Experimentally, YSi2 (P6/mmm) has a volume of 17.71 Å³/atom (diffraction).
Q: What does r²SCAN+D3(BJ)-ATM+SOC give for tetragonal YSi2?
A: The V/N is 18.9 Å3/atom.

Q: What does LAK give for monoclinic SrH2PbO2BrCl in Cm, #8 (remark: doubtful)?
A: The harmonic mean of the directional hole effective masses is 2.672 m0.